Computed values

Compound; Symmetry; Case; Functional; Remark; Result; expt.
SrZrO3; Pnma; interstitial O; r²SCAN with HSE06 band edges; -; "number of unpaired electrons in the +2 charge state 0.00; number of unpaired electrons in the +1 charge state 1; number of unpaired electrons in the 0 charge state 0.00; number of unpaired electrons in the -2 charge state 0.00"; -
YSi₂ (yttrium disilicide); P6/mmm; (101̄1) face, top layer Si, then Y; r2SCAN meta-GGA; -; surface energy 0.61 J/m²; -
cubic gallium monoarsenide; -; B-Si pair (BGa–SiGa); HSE06 hybrid DFT; -; binding energy E_b for B_Ga⁰ + Si_Ga⁺¹ ⇌ (B_Ga-Si_Ga)⁺¹ (positive means attraction) -0.05 eV; -
CuMn(PO4)2; P21/m; (010) surface, ending in O over O, CuMnP2O4 and 2 O, from the bulk band edges; HSE06 hybrid DFT; -; valence band maximum below the vacuum level 9.01 eV; -
Y₆RuO₁₂(101̄1) surface; R3̄; top layer O, then YO; r2SCAN meta-GGA; -; local magnetic moment of the topmost Ru atoms 1.58 μB; -
stannite Cu₂HgGeTe₄(112) surface; -; top layer Cu₂HgGe, then Te and, on the other side, top layer 2 Te, then Te; r²SCAN+rVV10; -; "mean specific surface energy 0.48 J/m²; average isotropic surface stress (positive = tensile) 0.5 N/m"; -
ZnIn₂SnP₄; I4̄2m; Zn-on-In antisite (ZnIn); HSE06 hybrid DFT; -; "(0/−1) defect level above the top of the valence band 0.03 eV; (0/−1) defect level below the bottom of the conduction band 1.42 eV"; -
Ba₃SiO(121) surface; Imma; top layer 2 Ba, then Ba, from the bulk band edges; r²SCAN+rVV10; The ionisation energy lies outside the usual range, so it may be wrong; valence band maximum below the vacuum level 1.59 eV; -
c-boron nitride; -; C-vacancy pair (CB–VN); HSE06 hybrid DFT; "C_B–v_N can rearrange into a lower defect; v_N can rearrange into a lower defect"; "binding energy E_b for E_F at the VBM (positive means attraction) -1.21 eV; binding energy E_b for E_F at midgap (positive means attraction) 0.26 eV; binding energy E_b for neutral defects (positive means attraction) 3.53 eV"; -
w-aluminium nitride; -; Ge-Ti pair (GeAl–TiAl); r2SCAN meta-GGA; -; "metastable (+1/0) defect level above the top of the valence band 3.88 eV; metastable (0/−1) defect level above the top of the valence band 3.67 eV"; -
CrSbS3; P21/m; -; r²SCAN+rVV10; -; m(Cr) 2.83 μB; CrSbS3 (Pnma): ordered moment 2.37 μB (for Cr, neutron powder diffraction)
SmAu₂In(111) surface; Fm3̄m; top layer half a layer of In, then Au; r2SCAN meta-GGA; -; WF 4.29 eV; -
La3Au3Bi4; I-43d; C on Bi's site, in the growth that favours it most; r²SCAN+rVV10 with HSE06 band edges; -; formation energy ΔE_f with the Fermi level at the center of the bandgap 3.88 eV; -
Cu₂GaBSe₄(101) surface; I4̄; top layer Se, then B, Se and Ga, from the bulk band edges; r2SCAN meta-GGA; -; electron affinity χ 4.01 eV; -
Sc₂O₂S (scandium oxysulphide); P6₃/mmc; substitutional N impurity at the O site (NO), in the growth that favours it most; r²SCAN with HSE06 band edges; further charges may be stable; "ΔE_f(q = +1) with the Fermi energy at the VBM 2.54 eV; ΔE_f(q = 0) with the Fermi energy at the VBM 1.95 eV; ΔE_f(q = -1) with the Fermi energy at the VBM 2.30 eV"; -
Hf₃O₃N₂; Cm; vacancy on the N sublattice (VN), site 2a at 0.82 0 0.06; HSE06 hybrid DFT; further charges may be stable; "(+3/+2) defect level above the top of the valence band 1.75 eV; (+3/+2) defect level below the bottom of the conduction band 2.79 eV; (+2/+1) defect level above the top of the valence band 2.44 eV; (+2/+1) defect level below the bottom of the conduction band 2.11 eV; (+1/0) defect level above the top of the valence band 3.97 eV; (+1/0) defect level below the bottom of the conduction band 0.57 eV"; -
La₃V₂N₆(001) surface; I4/mmm; top layer N, then La; r2SCAN meta-GGA; -; outward shift δz of outer N atoms with respect to mid-slab -0.02 Å; -
InGaZnO4; P2/m; Ga on Zn's site next to W on In's site, an ordered alloy; HSE06 hybrid DFT; -; "binding energy E_b for Ga_Zn⁺¹ + W_In⁺² ⇌ (Ga_Zn-W_In)⁺³ (positive means attraction) -0.61 eV; binding energy E_b for Ga_Zn⁺¹ + W_In⁺¹ ⇌ (Ga_Zn-W_In)⁺² (positive means attraction) -0.35 eV"; -
InGaO₃ II; -; substitutional Mg impurity at the In site (MgIn); DD-RSH-CAM; -; "(0/−1) defect level above the top of the valence band 1.89 eV; (0/−1) defect level below the bottom of the conduction band 2.60 eV"; -
baddeleyite-type hafnium(IV) oxide; -; substitutional S impurity at the O site (SO); PBE0; -; "(+4/+2) defect level above the top of the valence band 1.84 eV; (+2/0) defect level above the top of the valence band 2.41 eV; (0/−1) defect level above the top of the valence band 5.98 eV"; -
Sr₃ZnPdO₆; R3̄c; substitutional Li impurity at the Zn site (LiZn); r²SCAN with HSE06 band edges; further charges may be stable; "number of unpaired electrons in the 0 charge state 1; number of unpaired electrons in the -1 charge state 0.00"; -
CaBi₂O₄; C2/c; substitutional F impurity at the O site (FO), site 8f at 0.1 0.06 0.28; HSE06 hybrid DFT; further charges may be stable; "(+1/−1) defect level above the top of the valence band 3.44 eV; (+1/−1) defect level below the bottom of the conduction band 0.23 eV"; -
InAl3As4; P-43m; As on Al's site; HSE06 hybrid DFT; -; "zero-phonon line energy E_ZPL for capture of an electron by the defect with charge +1 1.14 eV; relaxation energy E_rel (electron capture, initial charge +1) 0.16 eV; average vibrational quantum for electron capture by a centre of charge +1 31 meV; lower bound on the electron–phonon coupling strength (Huang–Rhys S) for electron capture at defect charge +1 5.1; classical activation energy for non-radiative electron capture by a centre of charge +1 1.56 eV; photoluminescence peak energy for radiative recombination of a conduction-band electron with the defect in charge state +1 0.99 eV"; -
CaZrV₂O₈; I4̄m2; substitutional F impurity at the O site (F_O), site 8i at 0.32 0 0.06, in the growth that favours it most; r²SCAN with HSE06 band edges; further charges may be stable; formation energy ΔE_f with the Fermi level at the center of the bandgap -0.11 eV; -